formula & space group & case & method & remark & result & experiment \\
\hline
Nb4S3Se5 & P3m1 & -2.4% uniaxial strain along [1-100] & optB86b-vdW & - & calculated energy band gap 0.00 eV & - \\
monoclinic wolframite-type WCuO4 & - & - & DFT-HSE06 & not the ground state & unit-cell edge length a 4.732 angstrom; crystallographic density D_x 7.844 g/cm3; average nearest-neighbour interatomic distance 1.851 angstrom; angle β between the conventional lattice vectors a and c 95.88 ° & WCuO4 (P-1): density 7.5 g/cm³ (298 K) \\
fluorite-type Al2Pt & - & -1.2% uniaxial strain along [001] & DFT (LDA) & - & softest optical mode frequency at q = 0 (negative if unstable) 243.9 cm^-1 & - \\
In3Ga2Sb3Te3 & Pmm2 & - & LAK & doubtful: it includes the strain energy of another functional's geometry & formation energy referenced to the Pmm2 phases of Ga5Sb3Te3 and In5Sb3Te3 4.302 meV/atom & - \\
monoclinic ZnCdMgO3 & P21/m, no. 11 & - & MVS & - & calculated E_g (direct) 2.072 eV & - \\
W4NbC5 & Amm2 & - & DFT-r2SCAN & - & formation enthalpy -0.23 eV per atom & - \\
tetragonal Ag2SrGeP & I4mm, no. 107 & - & DFT-PBEsol & - & ρλ perpendicular to the c-axis 21.25 10⁻¹⁶ Ω m²; ρ × λ parallel to the c axis 23.34 10⁻¹⁶ Ω m²; Voigt-Reuss-Hill Poisson ratio ν_VRH 0.282; aggregate compressional wave velocity V_P 4.333 km s⁻¹; speed of sound (shear waves, polycrystal) 2.389 km s⁻¹; θ_D from the mean sound velocity 291.9 K & - \\
rhombohedral Hg5SSe3Te & R3m, no. 160 & - & r2SCAN+rVV10 & - & volume per atom 29.4 Å^3/atom & - \\
rhombohedral ordered Zn0.8Hg0.2Te & R3m, no. 160 & - & DFT-PBEsol & without LO-TO splitting & highest optical phonon frequency at Γ 195 cm^-1 & - \\
monoclinic CoMnAs4 & P2/m, no. 10 & - & DFT-PBEsol & - & DOS within ~0.4 eV of E_F 0.445 states/eV per atom; DOS spin polarization near E_F -39.00 %; Γ-point frequency of the computational cell's topmost phonon branch 348.2 cm^-1; max. atomic spin moment m_s 0.599 Bohr magnetons & - \\
monoclinic Al3Ni & C2/m, no. 12 & +2% uniaxial strain along [100], other dimensions held & PET-OMAD-S (machine-learned potential) & - & softest optical mode frequency at q = 0 (negative if unstable) 87.30 cm^-1 & - \\
cubic Cu3Mo & Pm-3m, no. 221 & - & DFT-HSE06 & not the ground state & calculated energy band gap 0.00 eV & - \\
tetragonal ordered Sn0.5Si0.5O2 & I-4, no. 82 & - & DFT (LDA) & - & volume per atom 17.2 Å^3/atom & - \\
BaHBr2 & P2/m & - & DFT-PBEsol & - & bulk modulus B 28 GPa & - \\
monoclinic Al2GaInP2Sb2 & P2, no. 3 & -1.2% biaxial strain in the (001) plane & PET-OMat-S (machine-learned potential) & without LO-TO splitting & highest optical phonon frequency at Γ 373 cm^-1 & - \\
ferroelectric orthorhombic ZrO2 & - & +1% biaxial strain in the (010) plane & DFT-r2SCAN & - & volume per atom 11.5 Å^3/atom & unstrained ZrO2 (Pca21): volume 11.28 Å³/atom (diffraction) \\
monoclinic Pt5Ta & C2/m, no. 12 & +1.5% biaxial strain in the (001) plane & DFT (LDA) & - & DOS within ~0.2 eV of E_F 0.694 states/eV per atom & - \\
SrCaAuSb & F-43m & -0.75% uniaxial strain along [100] & GW (G0W0@HSE06) & - & calculated energy band gap 0.72 eV & - \\
cubic MgCaRb2F6 & Fm-3m, no. 225 & - & M11-L & doubtful & directionally averaged hole effective mass (harmonic mean) 4.150 m₀ & - \\
rhombohedral As2SSe2 & R-3m, no. 166 & - & r2SCAN+D4 & - & calculated E_g (direct) 0.668 eV & - \\
PdIn2 & Fm-3m & - & DFT (LDA) & - & volume per atom 20.8 Å^3/atom & - \\
tetragonal Sr2Si3Al5 & P-4m2, no. 115 & - & GAM & doubtful: it relaxed to a cell whose proportions differ from the given one's by over 8% & volume per atom 19.1 Å^3/atom & - \\
Zn3WN4 & I-42m & -1% biaxial strain in the (100) plane & DFT-r2SCAN & - & energy difference ΔE with respect to the unstrained lattice 1.595 meV/atom; half-trace of the in-plane stress tensor (compression negative) -2.060 GPa & - \\
rhombohedral ordered CdSe0.5Te0.5 & R3m, no. 160 & +2% uniaxial strain along [0001], other dimensions held & CHGNet 0.3.0+D3(BJ) (machine-learned potential) & - & energy difference ΔE with respect to the unstrained lattice 2.155 meV/atom; uniaxial stress σ (positive in tension) 1.072 GPa & - \\